According to r²SCAN+D3, hcp Tl has an a of 3.501 Å and a unit-cell parameter c of 5.522 Å. Experimentally, it has a = 3.456, c = 5.526 Å (α, 293 K).
At the vdW-DF-cx level, NaCl-type TbN shows an a of 4.900 Å. In the lab, it shows a = 4.92 Å.
According to r²SCAN+rVV10, CsGeB3O7 (Pna21) has an a of 9.524 Å, a b-axis lattice constant of 9.652 Å and a unit-cell parameter c of 6.988 Å. In experiments on it, a = 9.542, b = 9.823, c = 7.009 Å (293 K, diffraction, on the paper's own axes).
At the r²SCAN+D4 level, perovskite KCoF3 (Pm-3m) shows an a of 4.044 Å. When it is measured, a = 4.069 Å (perovskite).
At the optB88-vdW level, NaMnF3 (Pnma) shows an a of 5.769 Å, a b-axis lattice constant of 7.992 Å and a unit-cell parameter c of 5.514 Å. When it is measured, a = 5.747, b = 8.004, c = 5.548 Å (diffraction, on the paper's own axes).
At the DFT (PBEsol) level, kagome metal CsTi3Bi5 shows an a of 5.735 Å and a unit-cell parameter c of 9.437 Å.
At the MS2 level, Cu2MnIn (Fm-3m) shows an a of 6.128 Å. Measurements on Cu2MnIn (Fm-3m) find a = 6.18 Å (L2_1).
According to r2SCAN meta-GGA, BaGa2Si2O8 (C2/c) has an a of 13.497 Å, a b-axis lattice constant of 13.243 Å, a unit-cell parameter c of 8.750 Å and a lattice angle β of 100.86 °.
According to r²SCAN+rVV10, hcp Tb (P63/mmc) has an a of 3.602 Å and a unit-cell parameter c of 5.742 Å. Measurements on it find a = 3.592, c = 5.673 Å (hcp).
According to DFT (PBEsol), rock-salt EuTe has an a of 6.389 Å. In experiments on EuTe (Fm-3m), a = 6.598 Å (rock salt, bulk).
According to SCAN, Tl2Te (C2/c) has an a of 15.964 Å, a b-axis lattice constant of 9.065 Å, a unit-cell parameter c of 31.560 Å and a lattice angle β of 99.78 °.
At the r²SCANh level, Ni3Si (Pm-3m) shows an a of 3.451 Å. Experiment gives Ni3Si (Pm-3m) a = 3.5 Å (L1_2).